Calculated properties

CuInSeS [R3m] by r²SCAN => volume 23.0 Å³ per atom
CsAcSeS [R3m] by r2SCAN+rVV10 => volume 36.4 Å³ per atom
Ca3Co2Sn7 [Cmmm] by r²SCAN => volume 24.0 Å³ per atom
AuZn4 [I4/m] by r²SCAN => volume 14.6 Å³ per atom
KCuOsCl6 [C2] by r2SCAN+rVV10 => volume 25.5 Å³ per atom
Na2Mn2Fe(PO4)3 [C2] by r2SCAN+U => volume 11.2 Å³ per atom
Ag5AuIn2 [Pbam] by r²SCAN => volume 18.4 Å³ per atom
Ba2ZnSn2 [C2/m] by r²SCAN => volume 34.8 Å³ per atom
MnNi3Pt4 [Pmma] by r²SCAN => volume 13.5 Å³ per atom
DyFe4Ge2 [P4_2/mnm] by r²SCAN => volume 15.1 Å³ per atom
Pt2SnSb [Pmma] by r²SCAN => volume 20.6 Å³ per atom
Ca2Cu3Si [R-3m] by r²SCAN => volume 17.0 Å³ per atom
Ra3In2UO9 [P-3m1] by r²SCAN => volume 15.9 Å³ per atom
Ti4MoRh3 [I4/mmm] by r²SCAN => volume 14.8 Å³ per atom
NbFe4Co [F-43m] by r²SCAN => volume 12.6 Å³ per atom
ScAgZnGa [F-43m] by r²SCAN => volume 16.9 Å³ per atom
Zr3RhO [Cmcm] by r²SCAN => volume 16.8 Å³ per atom
SrMg4Rh2 [P4_2/mnm] by r²SCAN => volume 20.9 Å³ per atom
Zr4Co3Si [Pm] by r²SCAN => volume 16.9 Å³ per atom
Na2SnSe3 [C2/m] by r2SCAN+rVV10 => volume 24.1 Å³ per atom
Nb2SiSe4 [P2_1/c] by r2SCAN+rVV10 => volume 21.5 Å³ per atom
Eu(HF)(BF4)2F [P21/m] by r²SCAN => volume 11.6 Å³ per atom
BaPd4SnAs2 [P4/mmm] by r²SCAN => volume 20.5 Å³ per atom
Nb2PdTe5 [C2/m] by r2SCAN+rVV10 => volume 25.7 Å³ per atom
WNi2Ir [Pmmn] by r²SCAN => volume 12.7 Å³ per atom
RbPb2PuBr8 [P2/m] by r2SCAN+U => volume 38.8 Å³ per atom
Ag2CrO5 [C2/c] by r²SCAN => volume 14.0 Å³ per atom
FeC6O3SCl2 [P-1] by r2SCAN+rVV10 => volume 16.6 Å³ per atom [observed: volume 17.24 Å³/atom (150 K, diffraction)]
MnPd3Al [Cmcm] by r²SCAN => volume 14.6 Å³ per atom
Sr3Mn2NbO9 [P-3m1] by r2SCAN+U => volume 12.0 Å³ per atom
C2H6CoO6 [P2_1/c] by r2SCAN+U+rVV10 => volume 9.2 Å³ per atom [observed: volume 9.44 Å³/atom (100 K, diffraction)]
HfPdZnAl [F-43m] by r²SCAN => volume 16.1 Å³ per atom